{"compound": "potassium mercuricyanide (K2Hg(CN)4)", "space_group": "Fd-3m", "method": "PBE0", "calculated minimum direct energy gap [eV]": 8.33}
{"compound": "Nb2Mn4O9", "space_group": "P-3c1", "method": "r²SCAN+rVV10", "heat of formation [eV/atom]": -2.48}
{"compound": "LiGaO2", "space_group": "Pna21", "system": "on the r2SCAN structure", "method": "PBEsol-1/2", "calculated minimum direct energy gap [eV]": 5.63, "measured": "band gap = 5.6 eV (orthorhombic)"}
{"compound": "CdMg3", "space_group": "P6_3/mmc", "method": "DFT (PBEsol)", "cell volume per atom [Å3/atom]": 21.1}
{"compound": "cubic ZrO2", "space_group": "Fm-3m", "method": "HSE06+D3", "cell volume per atom [Å3/atom]": 10.7, "measured": "volume = 10.99 Å³/atom (diffraction)"}
{"compound": "Y3Al5O12 garnet", "method": "revTPSS", "unit-cell edge length a [angstrom]": 12.044, "measured": "a = 12.02 Å (garnet)"}
{"compound": "Ce8Sb2S15", "space_group": "I4_1cd", "method": "DFT-LDA", "calculated bandgap [eV]": 0.00}
{"compound": "antifluorite dimagnesium plumbide", "method": "optB86b-vdW", "unit-cell edge length a [angstrom]": 6.864, "measured": "a = 6.84 Å (fluorite type)"}
{"compound": "LiSrBO3", "space_group": "P21/c", "method": "RPBE", "calculated bandgap [eV]": 4.42, "measured": "LiSrBO3 (P21/c): optical gap = 5.81 eV (powder, Gd-doped phosphor study, sol-gel, diffuse reflectance)"}
{"compound": "KZn4B3O9", "space_group": "P2/c", "system": "based on the r2SCAN crystal structure", "method": "HISS", "calculated minimum direct energy gap [eV]": 5.74}
{"compound": "LuNiC2", "space_group": "Amm2", "method": "HSEsol", "cell volume per atom [Å3/atom]": 11.2}
{"compound": "C14 Mn2Ta", "method": "BEEF-vdW", "spin moment per Ta atom [μ_B]": 0.06, "spin moment per Mn atom [μ_B]": 1.24}
{"compound": "thenardite-type disilver sulfate", "method": "vdW-DF2", "unit-cell edge length a [angstrom]": 5.844, "b-axis length [angstrom]": 11.304, "unit cell dimension c [angstrom]": 12.818, "measured": "a = 5.796, b = 10.224, c = 12.667 Å (diffraction, on the paper's own axes)"}
{"compound": "Mn2Ti Laves phase", "method": "r2SCAN meta-GGA", "unit-cell edge length a [angstrom]": 4.993, "unit cell dimension c [angstrom]": 7.914, "measured": "a = 4.831, c = 7.939 Å (MgZn2 type, X-ray diffraction)"}
{"compound": "silver metaniobate (AgNbO3)", "space_group": "Pbcm", "system": "based on the r2SCAN crystal structure", "method": "G₀W₀@r²SCAN", "calculated minimum direct energy gap [eV]": 3.38, "measured": "optical gap = 2.8 eV (roughly, at an unstated temperature, by optical absorption, on a polycrystal)"}
{"compound": "lead hafnium oxide (PbHfO3)", "space_group": "Pbam", "method": "rev-vdW-DF2", "cell volume per atom [Å3/atom]": 14.1, "measured": "volume = 13.97 Å³/atom (diffraction)"}
{"compound": "Ca4GdO(BO3)3", "space_group": "Cm", "method": "r²SCAN+D4", "remark": "in its own antiferromagnetic order", "total magnetic moment per atom [μB per atom]": 0.00}
{"compound": "B2 AuY", "method": "SCAN", "cell volume per atom [Å3/atom]": 22.6, "measured": "volume = 22.54 Å³/atom (diffraction)"}
{"compound": "Ta5Ge3", "space_group": "I4/mcm", "method": "PBE+D3", "heat of formation [eV/atom]": -0.43}
{"compound": "AlLa", "space_group": "Cmcm", "method": "PBE0", "heat of formation [eV/atom]": -0.52}
{"compound": "SmAlO3", "space_group": "Pnma", "method": "DFT (PBE)", "remark": "4f levels left out", "calculated bandgap [eV]": 4.83}
{"compound": "hexagonal close-packed osmium", "method": "DFT-LDA", "cell volume per atom [Å3/atom]": 13.7, "measured": "volume = 13.99 Å³/atom (diffraction)"}
{"compound": "cotunnite-type thorium disulphide", "method": "B3LYP", "unit-cell edge length a [angstrom]": 7.365, "b-axis length [angstrom]": 4.385, "unit cell dimension c [angstrom]": 8.753, "measured": "a = 7.267, b = 4.273, c = 8.615 Å (diffraction, on the paper's own axes)"}
{"compound": "manganous iodide (MnI2)", "space_group": "P-3m1", "method": "revPBE", "remark": "it relaxed far from the starting structure", "spin moment per Mn atom [μ_B]": 4.48, "measured": "ordered moment = 4.6 μB (hexagonal, for Mn, neutron diffraction)"}